DFT results

Ta4BaC6 in P4/mmm, in the BaTa4O6 lattice by PBEsol → density of states within about 0.4 eV of the Fermi level 0.541 states/eV per atom
double perovskite TaAlSr2O6 by LDA → volume 11 Å³ per atom
AlGa2PAs2 in Imm2, -3% biaxial strain parallel to (010), zero out-of-plane strain by SevenNet-0 (machine-learned potential) → energy relative to the unstrained cell 21.34 meV/atom, mean in-plane stress, positive in tension -5.324 GPa
Nb2O5 in C2/m, under +3.38% shear between [100] and [010] by LMBJ → hole mass (harmonic mean over directions) 1.557 m_e
Pb6STe5 in C2/m, -2% (010) biaxial strain by PBEsol → volume 31 Å³ per atom
Zr3S3Se2Te in P3m1, +1.6% (0001) biaxial strain by r²SCAN+D3(BJ) → lattice constant a 3.810 Å, lattice constant c 18.23 Å, density 4.748 g/cm³, mean distance to the nearest neighbour 2.653 Å, shortest distance from Se to its first shell of neighbours 2.665 Å, longest distance from Se to its first shell of neighbours 2.712 Å
half-Heusler BiNiY by r2SCAN → lattice constant a 6.450 Å, density 8.825 g/cm³, mean distance to the nearest neighbour 2.793 Å, shortest distance from Bi to its first shell of neighbours 2.793 Å, longest distance from Bi to its first shell of neighbours 2.793 Å [observed: a = 6.412 Å (polycrystal)]
Al2RuSr in Cmcm by MACE-MPA-0 (machine-learned potential) → lowest optical phonon at the zone centre (negative if imaginary) 60.63 cm⁻¹
Co7Ti in P-6m2, -1.5% (0001) biaxial strain by PBEsol+DMFT → largest lasting moment of a d shell in the paramagnet 0.472 μB, largest instantaneous moment of a d shell 1.618 μB, mass enhancement of the quasiparticles 1.701
Sc4NiPt2Co in R-3m by PET-OMat-S (machine-learned potential) → formation energy -0.8 eV per atom
KAlTe2 in P42/m, -1.5% biaxial strain in the (001) plane by MACE-MPA-0+D3(BJ) (machine-learned potential) → volume 44 Å³ per atom
rutile MgF2 in P42/mnm, +3% (110) biaxial strain by PBEsol → lowest optical phonon at the zone centre (negative if imaginary) 99.24 cm⁻¹, mean electronic relative permittivity 2.034, long-wavelength refractive index (mean over directions) 1.426 [observed: unstrained MgF2 (P42/mnm): refractive index = 1.38 (approximate); unstrained MgF2 (rutile, P42/mnm): electronic permittivity = 1.91]
Al5GaFe4 in P4/mmm, spin polarization neglected by PBEsol → lattice constant a 2.907 Å, lattice constant c 14.46 Å, density 5.815 g/cm³, mean distance to the nearest neighbour 2.466 Å
Mn4SrBaO6 in C2/m by PBEsol → density 5.350 g/cm³, mean distance to the nearest neighbour 2.120 Å, lattice constant a 15.99 Å, lattice constant b 3.063 Å, lattice constant c 7.051 Å, β of the conventional cell 103.6 °
Ag2ZnSiTe3S in P1 by PBEsol → volume 27 Å³ per atom
BaLaMnRuO6 in I-4 by MACE-MPA-0 (machine-learned potential) → lowest optical phonon at the zone centre (negative if imaginary) -97.39 cm⁻¹